DFT (LDA) gives TiZrGe (P-62m, hexagonal) (at 10 gigapascals) a calculated band gap of 0.0 eV.
DFT-PBEsol predicts that RuSi (ruthenium monosilicide) (P4/nmm, tetragonal) has a density of states within about 0.2 eV of the Fermi level of 0.511 states/eV per atom, a mean Fermi velocity of 3.787 10⁵ m/s, a shear modulus (Hill average) of 79.33 GPa, a Young's modulus (Hill average) of 213.0 GPa, an elastic constant C11 of 291.6 GPa and an elastic constant C12 of 247.0 GPa.
TASK gives TaZrSc2N4 (P2/m, monoclinic) (+0.75% uniaxial strain parallel to [001]) a calculated band gap of 0.0 eV.
DFT-r2SCAN predicts that Sn5Ge3Pb4 (P3m1, trigonal) has a density of 6.700 g/cm³, a mean distance to the nearest neighbour of 2.770 Å, a lattice constant a of 4.522 Å, a lattice constant c of 22.95 Å and a mean distance from the Pb site to its 4 nearest neighbours of 2.899 Å.
DFT-PBEsol predicts that K2ZrTaN6 (I4/mmm) has a volume of 15 Å³ per atom.
MACE-MPA-0 (machine-learned potential) predicts that MnCo3Al2Ga2 (P4mm) has a volume of 12 Å³ per atom.
DFT-HSE06 gives CaGe2O5 (P-1) (+1% biaxial strain in the (010) plane) a calculated band gap of 4.5 eV.
DFT-HSE06 predicts that Ga3Co3Fe3Ti2Hf (Imm2, orthorhombic) has a volume of 12 Å³ per atom.
SOGGA11 gives SnAu6Sr2 (C2/m, monoclinic) (remark: doubtful: it relaxed to a cell whose proportions differ from the given one's by over 8%) a formation energy of -0.5 eV per atom.
WC gives CoMoZr4 (I422, tetragonal) a density of states within about 0.2 eV of the Fermi level of 1.274 states/eV per atom.
DFT-PBEsol gives NbAlCa2O6 (Fm-3m, cubic) a Poisson's ratio (Hill average) of 0.255, a longitudinal speed of sound in a polycrystal of 8.693 km/s, a transverse speed of sound in a polycrystal of 4.986 km/s and an elastic Debye temperature of 736.7 K.
DFT-r2SCAN predicts that Sc5Sb4S (Immm) (-1.6% uniaxial strain along [010]) has a density of states within about 0.2 eV of the Fermi level of 0.258 states/eV per atom, an energy relative to the unstrained cell of 3.400 meV/atom and a uniaxial stress, positive in tension of -2.819 GPa.
r2SCAN+D3(BJ) predicts that NbZrHf2S8 (P3m1, trigonal) has a formation energy of -1.7 eV per atom.
r2SCAN+D3(BJ) gives C16H10HgN4S4 (C2, monoclinic) (remark: doubtful) an electron effective mass of 0.70 electron masses.
MACE-MPA-0 (machine-learned potential) gives TiSnPtTe6 (Cm) a volume of 31 Å³ per atom.
PET-OMat-S+D3(BJ) (machine-learned potential) predicts that SnSi3Sb4S4 (P1, triclinic) has a volume of 26 Å³ per atom.
DFT-HSE06 predicts that Ba4C2N4Br2ICl (P1, triclinic) has a formation energy of -1.6 eV per atom.
evGW0@r2SCAN predicts that C4H11NO2S (Pmn21) (+3.38% shear strain between [100] and [001]) has a calculated band gap of 9.3 eV.
DFT-r2SCAN gives orthorhombic barium disilicide (Pnma, orthorhombic) (+1.5% (010) biaxial strain) a lattice constant a of 9.177 Å, a lattice constant b of 6.681 Å, a lattice constant c of 11.77 Å, a density of 3.562 g/cm³, a mean distance to the nearest neighbour of 2.739 Å and a shortest distance from Si to its first shell of neighbours of 2.389 Å. As measured, BaSi2 (Pnma) has a = 8.92, b = 6.75, c = 11.57 Å (diffraction, on the paper's own axes). As measured, unstrained BaSi2 (orthorhombic BaSi2 type, Pnma) has a density of 3.54 g/cm³.
DFT-r2SCAN predicts that RuNi12Ga3 (P4/mmm) has a formation energy of -0.2 eV per atom.
DFT-r2SCAN predicts that GaInSSe (Pmn21, orthorhombic) (-2% (001) biaxial strain) has a calculated smallest direct gap of 2.030 eV.
vdW-DF-cx predicts that Ag4HfSc5 (P4/mmm, tetragonal) has a density of states within about 0.2 eV of the Fermi level of 0.988 states/eV per atom.
PET-OMAD-S (machine-learned potential) predicts that Ta2Ag2Se5S (Cm, monoclinic) has a volume of 20 Å³ per atom.
MACE-MPA-0 (machine-learned potential) gives ZrAgGe (I4/mmm) a volume of 19 Å³ per atom.